Calculations on indium gallium sulfide (InGaS2) (P-6m2) (-1% biaxial strain in the (0001) plane) with PBE+D3(BJ) yield a hole eff. mass (directional harmonic avg.) of 0.380 m0, a ΔE vs. the undeformed cell of 1.888 meV atom⁻¹ and a mean in-plane normal stress in the tension-positive convention of -1.133 GPa.

With GGA-PBE, we obtain for In2CTe (R3m) (+1.5% uniaxial strain along [0001]) a volume per atom of 25.7 Å³ per atom.

Calculations on Cd3SeTe2 (P3m1) with vdW-DF2 (remark: without LO-TO splitting) yield a highest-frequency Γ mode without LO–TO splitting of 161 cm⁻¹.

Calculations on Pb2SnTiO6 (P4/mmm) with LAK yield a computed smallest direct gap of 2.396 eV.

Calculations on InBP2 (P-4m2) with MS2 yield a computed smallest direct gap of 0.229 eV.

With GGA-PBE, we obtain for SnSiO4 (Cmmm) (-1.6% biaxial strain in the (100) plane) a first-shell Sn bond distance (max.) of 2.069 angstrom and a strain perpendicular to the (100) plane of 0.751 %.

Calculations on the Ba-Pb compound BaPb (Cmcm) (+1.6% biaxial strain in the (001) plane, other dimensions held) with GGA-PBEsol yield a computed band gap Eg of 0.00 eV.

With HSE06, we obtain for NaLi2Sc3N3Cl3 (Cm) (+2.4% biaxial strain in the (010) plane) a computed smallest direct gap of 4.801 eV.

Calculations on cubic CsPbF3 (Pm-3m) (+1.5% biaxial strain in the (001) plane) with LDA (VWN) yield a computed smallest direct gap of 2.618 eV.

Calculations on K2Sn2AsSb (P3m1) (-1% uniaxial strain along [1-100]) with PET-OMAD-S+D3(BJ) (machine-learned potential) yield a volume per atom of 31.0 Å³ per atom.

Calculations on Ga3P2As (Imm2) with PBE+D3(BJ) (remark: doubtful: it includes the strain energy of another functional's geometry) yield an E_form of -0.36 eV atom⁻¹.

Calculations on the V-Al compound VAl5 (R-3c) with PET-MAD-S 1.6 (machine-learned potential) yield a compression modulus of 106 GPa.

Calculations on Mg2Cd2Se3Te (P3m1) with LDA (remark: without LO-TO splitting) yield a highest-frequency Γ mode without LO–TO splitting of 317 cm⁻¹.

With r²SCAN, we obtain for cobalt hafnium niobium silicide (Co4HfNbSi4) (Cmmm) (+2.4% biaxial strain in the (010) plane) a computed band gap Eg of 0.00 eV.

Calculations on ZrS2 (Pca21) with GFN1-xTB (tight binding) yield a computed smallest direct gap of 0.667 eV.

Calculations on cadmium zinc sulfide (CdZn4S5) (I-4m2) with HSE06 yield a computed band gap Eg of 2.87 eV. When CdZn4S5 (alloy, F-43m) is measured, the band gap is 3.25 eV (film, 190 nm, optical absorption).

With PET-MAD-S 1.6 (machine-learned potential), we obtain for ferroelectric orthorhombic ZrO2 (-2% biaxial strain in the (001) plane) a ΔE vs. the undeformed cell of 13.06 meV atom⁻¹ and a mean in-plane normal stress in the tension-positive convention of -9.527 GPa.

With GGA-PBEsol, we obtain for Fe4PtPdNi2 (Pmm2) (-3% biaxial strain in the (100) plane) a first-shell Ni bond distance (max.) of 2.601 angstrom and a strain perpendicular to the (100) plane of 3.802 %.

With GGA-PBEsol, we obtain for As2AlNP2 (P3m1) (remark: without LO-TO splitting) a highest-frequency Γ mode without LO–TO splitting of 496 cm⁻¹.

Calculations on lutetium manganese cobalt carbide (Lu2Mn3Co4C3) (P6/mmm) with GGA-PBE yield a volume per atom of 11.3 Å³ per atom.

Calculations on SnSi5C6 (P3m1) (+1.2% biaxial strain in the (0001) plane) with MACE-MPA-0 (machine-learned potential) yield a volume per atom of 11.7 Å³ per atom.

With rev-vdW-DF2, we obtain for CrPCl (P3m1) a volume per atom of 18.9 Å³ per atom.

With PBE+U, we obtain for barium gadolinium chloride (BaGdCl5) (C2/c) a maximum site-projected spin moment of 6.850 μB.

With PBE+D3(BJ), we obtain for WReS4 (P-6m2) an E_form of -0.67 eV atom⁻¹.

Calculations on Mg2Zn5STe6 (R3m) with PBE+D3 yield a hole eff. mass (directional harmonic avg.) of 0.277 m0.

With GGA-PBEsol, we obtain for GaB3As2Sb2 (P3m1) (+0.8% uniaxial strain along [0001]) a computed band gap Eg of 0.00 eV.

With GGA-PBE, we obtain for La4PbSb2 (I-42d) (+2.4% biaxial strain in the (001) plane, other dimensions held) (remark: doubtful: the average over energy may be far from the value at the Fermi level itself, and can even change the other way) a DOS near EF (about ±0.4 eV) of 0.905 states/eV per atom.

With r²SCAN, we obtain for zirconium molybdenum nitride (ZrMoN2) (P-6m2) (remark: doubtful: it includes the strain energy of another functional's geometry) an E_form of -1.07 eV atom⁻¹.

With GGA-PBE, we obtain for vacancy-ordered double perovskite Rb2PdCl6 a volumetric mass density of 3.085 g/cc, a nearest-neighbor distance averaged over all atoms of 2.625 angstrom, a unit-cell edge length a of 10.18 angstrom and a Rb-site bond length averaged over the 12 nearest neighbours of 3.605 angstrom. As measured, Rb2PdCl6 (Fm-3m) has a = 9.87 Å (cubic).

Calculations on the Co-Pd-Cu-In compound CoPdCuIn (F-43m) (at 4 GPa) with GGA-PBEsol yield a N(EF) of 1.673 states/eV per atom, an average vF of 1.679 10⁵ m/s, a degree of spin polarisation around EF of -78.68 % and a maximum site-projected spin moment of 1.474 μB.

With PBE+D3(BJ), we obtain for HfPd2Te4Se2 (P3m1) (-1.6% biaxial strain in the (0001) plane) a volume per atom of 23.5 Å³ per atom.

Calculations on gallium aluminum nitride (GaAlN2) (P3m1) (-1% biaxial strain in the (0001) plane) with HSE06 yield a computed smallest direct gap of 4.191 eV.